| crystal | space group | lab value | functional | cell volume per atom [Å3/atom] |
|---|---|---|---|---|
| SbF3 | Ama2 | volume 16.76 Å³/atom (diffraction) | BEEF-vdW | 18.1 |